DFT results

When a sheet of SnO is calculated with rSCAN, the electron affinity is 2.47 eV.
When LiAu [P2/m] is calculated with DFT-PBE, the shortest distance from Au to another atom is 2.624 Å.
We ran DFT-r2SCAN on ordered In0.5Al0.5Sb [R3m] (+6.75% [1-100]/[0001] shear strain) and found that its energy relative to the unstrained cell is 10.47 meV/atom and its shear stress is 1.512 GPa.
When SnSi2Ge3 [P3m1] (+3% (0001) biaxial strain) is calculated with r2SCAN+rVV10, the density of states within about 0.2 eV of the Fermi level is 0.030 states/eV per atom.
We ran DFT-PBEsol on defect chalcopyrite ZnIn2Te4 (at p = 3 GPa) and found that its volume is 30.2 Å³ per atom.
When CaAg2O2 [I41/amd] is calculated with MACE-MPA-0 (machine-learned potential) (remark: without LO-TO splitting), the highest zone-center phonon frequency is 544 cm⁻¹.
When Na2Ti7V2O19 [C2/m] is calculated with DFT-r2SCAN, the calculated gap between filled and empty bands at the mesh's k-points, which can be wider than the band gap (0 if under 0.1 eV) is 0.47 eV.
When rock-salt LaP (+1.2% [110]/[001] shear strain) is calculated with PET-OMAD-S (machine-learned potential), the energy relative to the unstrained cell is 0.116 meV/atom and the shear stress is 0.096 GPa.
When ordered Ga0.5Al0.5P0.25Sb0.75 [Pm] (+0.75% (001) biaxial strain) is calculated with PBE+D3, the energy relative to the unstrained cell is 0.932 meV/atom and the mean in-plane stress, positive in tension is 0.873 GPa.
When SnGe [P63mc] is calculated with PW91, the volume is 29.7 Å³ per atom.
We ran DFT-PBEsol on smithsonite (ZnCO3) [R-3c] (+1.6% (0001) biaxial strain) and found that its lowest optical phonon at the zone centre (negative if imaginary) is 140.6 cm⁻¹, its mean electronic relative permittivity is 3.525, its long-wavelength refractive index (mean over directions) is 1.877 and its birefringence (extraordinary less ordinary index) is -0.269. Experimentally, unstrained ZnCO3 (R-3c) has a refractive index of 1.7. Experimentally, unstrained ZnCO3 (smithsonite, R-3c) has a size of the birefringence of 0.23 (at 589 nm).
When MnFePtPd [Cmmm] (-2% (001) biaxial strain) is calculated with DFT-PBEsol, the net magnetic moment is 1.75 μB per atom.
When antiperovskite La3AlC ((001) in-plane biaxial strain of +3%, no out-of-plane cell relaxation) is calculated with DFT-r2SCAN, the calculated band gap is 0.00 eV.
We ran MACE-MPA-0 (machine-learned potential) on ScTaCO [P-6m2] and found that its lowest optical phonon at the zone centre (negative if imaginary) is 76.33 cm⁻¹.
We ran DFT-PBE on BaCu2O2 [I41/amd] and found that its density is 5.713 g/cm³, its mean distance to the nearest neighbour is 2.015 Å, its lattice constant a is 5.822 Å, its lattice constant c is 10.16 Å and its mean distance from the Ba site to its 6 nearest neighbours is 2.832 Å. Measurements on BaCu2O2 (I41/amd) find a = 5.722, c = 10.064 Å (diffraction).
We ran HSE06@PBE on rock-salt LiF (-0.8% uniaxial strain parallel to [001]) and found that its calculated smallest direct gap is 11.50 eV. Experiment gives unstrained LiF (rock salt, Fm-3m) a band gap of 13.7 eV (mostly low-temperature values).
We ran DFT (LDA) on B2 NiMn [Pm-3m] (on the lattice of NiGa) and found that its net magnetic moment is 2.10 μB per atom.
We ran r2SCAN+rVV10 on IrNi7Ge2Si6 [Pm] (+1% biaxial strain in the (001) plane) and found that its calculated band gap is 0.00 eV.
When Hf2HgN2 [P4mm] is calculated with PET-OMAD-S (machine-learned potential), the formation energy is -0.90 eV per atom.
When Zr2Ni [I4/mcm] (at 3 GPa) is calculated with RPBE, the density of states within about 0.2 eV of the Fermi level is 0.994 states/eV per atom.
We ran vdW-DF-cx on CuPbO2 [P4mm] (remark: doubtful: it relaxed to a cell whose proportions differ from the given one's by over 8%) and found that its bulk modulus is 126 GPa.
We ran CHGNet 0.3.0 (machine-learned potential) on ordered W0.5Mo0.5O3 [Fm-3m] and found that its volume is 14.3 Å³ per atom.
We ran DFT (LDA) on Co3Pt3Al2 [Fmmm] (non-spin-polarized) and found that its density of states within about 0.4 eV of the Fermi level is 1.314 states/eV per atom.
We ran DFT-PBE on fcc Fe (remark: not the ground state) and found that its elastic constant C12 is 151.6 GPa, its elastic constant C44 is 185.1 GPa, its largest spin moment on one atom is 1.066 μB, its Poisson's ratio (Hill average) is 0.230, its longitudinal speed of sound in a polycrystal is 6.804 km/s and its transverse speed of sound in a polycrystal is 4.028 km/s. Experiment gives Fe (Fm-3m) a C12 of 122 GPa (γ (fcc), single crystal, 1428 K, adiabatic, approximate), a C44 of 77 GPa (fcc, 1428 K) and an ordered moment of 0.7 μB (γ, for Fe, neutron diffraction). Experiment gives Fe (Im-3m) a longitudinal speed of sound of 5.85 km/s (plate (bulk) velocity) and a transverse speed of sound of 3.24 km/s (polycrystal, 295 K). Experiment gives Fe (bcc, Im-3m) a Poisson's ratio of 0.293.